DFT results

1. CsAgF$_{2}$ (space group R$\bar{3}$m): r²SCAN+D4 calculated energy band gap 3.24 eV
2. V$_{2}$CAl (space group R$\bar{3}$m): DFT (PBEsol) E$_{form}$ -0.49 eV per atom; vs experimental value: V2CAl (P63/mmc): formation enthalpy = -188.3 kJ/mol (298 K, from measured equilibrium temperature)
3. Ti$_{3}$SbGa$_{2}$N$_{2}$ (space group P3m1): hybrid DFT (HSE06) near-Fermi-level density of states (DOS, window half-width ≈ 0.2 eV) 0.317 states/eV per atom
4. Hf4N (space group Pm-3m): hybrid DFT (HSE06) near-Fermi-level density of states (DOS, window half-width ≈ 0.2 eV) 0.776 states/eV per atom
5. CaTiPt2Ge (space group I-4m2): PET-OMat-S (machine-learned potential) c$_{44}$ 31.65 GPa, Voigt-Reuss-Hill Poisson ratio ν$_{VRH}$ 0.390, polycrystalline P-wave velocity 3.892 km s⁻¹, transverse acoustic velocity v$_{T}$ in polycrystalline form 1.654 km s⁻¹, Debye temperature from elastic constants 207.0 K
6. Na2YScS4 (space group P2/m): DFT (r2SCAN) hole eff. mass (directional harmonic avg.) 0.558 m0, max. Γ phonon freq. (computed cell) 309.8 cm-1
7. InGaO$_{3}$ (space group R3c), +1.5% biaxial strain parallel to (0001): DFT (r2SCAN) lowest zone-center optical phonon frequency (negative if imaginary) 135.6 cm-1, Tr(κ$_{L}$)/3 at 300 K 8.385 W/m-K, κ$_{ph}$(300 K) perpendicular to the c axis 8.246 W/m-K, lattice contribution to the c-axis thermal conductivity at 300 K 8.662 W/m-K, Tr(κ$_{L}$)/3 at 300 K with zero isotopic mass variance 8.403 W/m-K
8. In$_{2}$Al$_{2}$NAs$_{3}$ (space group Amm2): DFT (LDA) volume per atom 21.1 Å^3/atom
9. SnGeO4 (space group Pnc2): rigid-ion Morse (force field) volume per atom 10.6 Å^3/atom
10. BeCuAuSiSe$_{4}$ (space group I$\bar{4}$): DFT (PBEsol) E$_{form}$ -0.28 eV per atom
11. Ag$_{3}$AsSe$_{4}$ (space group P$\bar{4}$3m): DFT (PBEsol) E$_{form}$ 0.00 eV per atom
12. TaNb3AsBi3 (space group Pmm2), -1.2% uniaxial strain along [010]: DFT (r2SCAN) (remark: without LO-TO splitting) ω$_{max}$(Γ) 236 cm-1
13. ZnSc2SeTe3 (space group P1): DFT (r2SCAN) density ρ 4.361 g/cm³, mean distance to the closest neighbouring atom 2.592 angstrom, length of lattice vector a 6.059 angstrom, b 6.226 angstrom, unit-cell edge length c 7.557 angstrom, mean bond length between the Zn site and its 4 nearest neighbours 2.624 angstrom
14. TiTa$_{5}$ (space group C2/m): DFT (LDA) near-Fermi-level density of states (DOS, window half-width ≈ 0.2 eV) 1.539 states/eV per atom
15. Sc$_{3}$Li$_{2}$Zn (space group P4/mmm): DFT (PBEsol) volume per atom 19.6 Å^3/atom
16. ScSiTe$_{3}$ (space group P$\bar{3}$1m): r²SCAN+rVV10 effective mass of electrons 0.51 m0
17. ScInZnSe$_{3}$ (space group Cmcm), +2% (010) biaxial strain, out-of-plane dimension fixed: r²SCANh calculated energy band gap 1.97 eV
18. SnAs$_{4}$Se$_{7}$ (space group P$\bar{3}$m1): HISS calculated minimum vertical band gap 0.711 eV
19. cubic perovskite SrFeO$_{3}$: LDA+U near-Fermi-level density of states (DOS, window half-width ≈ 0.2 eV) 0.253 states/eV per atom, spin polarisation near the Fermi level 14.40 %, highest spin moment of any atom 3.801 μ_B; vs experimental value: ordered moment = 2.7 μB (cubic perovskite, for Fe, spiral order, near-stoichiometric oxygen)
20. NaLi$_{3}$Se$_{2}$ (space group P$\bar{4}$m2): DFT (r2SCAN) (remark: doubtful) effective mass of electrons 0.42 m0
21. MoCo2Au2 (space group P-3m1): DFT (r2SCAN) E$_{form}$ 0.27 eV per atom
22. ZrCuSn (space group P$\bar{6}$m2): hybrid DFT (HSE06) E$_{form}$ -0.42 eV per atom
23. Sr$_{2}$SnPbSi (space group Pm), -1.2% biaxial strain parallel to (010): WC near-Fermi-level density of states (DOS, window half-width ≈ 0.2 eV) 0.382 states/eV per atom
24. TiSiC$_{2}$ (space group P6$_{3}$mc), at the lattice parameters of HfSiC$_{2}$: hybrid DFT (HSE06) calculated energy band gap 1.80 eV